When ZnTe (space group P6422) is calculated with GGA-PBE (remark: without LO-TO splitting), the highest zone-center phonon frequency is 185 cm⁻¹. Experimentally, ZnTe (zinc blende, F-43m) has a highest zone-centre phonon of 177 cm⁻¹ (single crystal, 300 K, off-resonance Raman).
We ran SevenNet-0 (machine-learned potential) on SrH4As2O8 (space group P-1, no. 2) (remark: without LO-TO splitting) and found that its highest zone-center phonon frequency is 3279 cm⁻¹.